2H-CuAlO2 (space group P63/mmc), temperature: 300, grain: 20
functional: r²SCAN+U
c-axis lattice thermal conductivity at 300 K from the Boltzmann transport equation with r2SCAN+U: 79.43 W m⁻¹ K⁻¹
experimental value: CuAlO2 (delafossite, R-3m): thermal conductivity 3.5 W/(m K) (298 K, bulk material)

CoGaB2O6 (space group R-3, rhombohedral), temperature: 300
functional: r²SCAN+U
c-axis lattice thermal conductivity at 300 K from the Boltzmann transport equation with r2SCAN+U: 26.66 W m⁻¹ K⁻¹

delafossite CoAgO2 (space group R-3m, rhombohedral), temperature: 300, grain: 50
functional: r²SCAN+U
c-axis lattice thermal conductivity at 300 K from the Boltzmann transport equation with r2SCAN+U: 42.41 W m⁻¹ K⁻¹
fraction of bulk lattice thermal conductivity retained at a grain size of 50 nm (300 K, r2SCAN+U): 39 %

gamma-MoBi2O6, temperature: 300
functional: r²SCAN+U
c-axis lattice thermal conductivity at 300 K from the Boltzmann transport equation with r2SCAN+U: 1.97 W m⁻¹ K⁻¹

Rh2CoCu3O6 (space group P-3m1, trigonal), temperature: 300
functional: r²SCAN+U
c-axis lattice thermal conductivity at 300 K from the Boltzmann transport equation with r2SCAN+U: 47.75 W m⁻¹ K⁻¹

LiLuMo3O8 (space group P63mc), temperature: 300
functional: r²SCAN+U
c-axis lattice thermal conductivity at 300 K from the Boltzmann transport equation with r2SCAN+U: 5.23 W m⁻¹ K⁻¹

TiGaSbO6 (space group P4_2nm, tetragonal), temperature: 300
functional: r²SCAN+U
c-axis lattice thermal conductivity at 300 K from the Boltzmann transport equation with r2SCAN+U: 16.49 W m⁻¹ K⁻¹

NaCuO2 (space group C2/m), temperature: 300
functional: r²SCAN+U
c-axis lattice thermal conductivity at 300 K from the Boltzmann transport equation with r2SCAN+U: 7.45 W m⁻¹ K⁻¹

Cu3AgO2 (space group R-3m, rhombohedral), temperature: 300
functional: r²SCAN+U
c-axis lattice thermal conductivity at 300 K from the Boltzmann transport equation with r2SCAN+U: 3.21 W m⁻¹ K⁻¹

delafossite CuInO2 (space group R-3m), temperature: 300
functional: r²SCAN+U
c-axis lattice thermal conductivity at 300 K from the Boltzmann transport equation with r2SCAN+U: 38.16 W m⁻¹ K⁻¹

HT-CoLiO2, temperature: 300
functional: r²SCAN+U
c-axis lattice thermal conductivity at 300 K from the Boltzmann transport equation with r2SCAN+U: 8.42 W m⁻¹ K⁻¹
experimental value: thermal conductivity 4 W/(m K) (polycrystal, 280 K, steady-state)

Mg2Mo3O8 (space group P63mc), temperature: 300
functional: r²SCAN+U
c-axis lattice thermal conductivity at 300 K from the Boltzmann transport equation with r2SCAN+U: 11.78 W m⁻¹ K⁻¹
relative increase in r²SCAN+U κph at T = 300 K with isotope scattering switched off: 5.5 %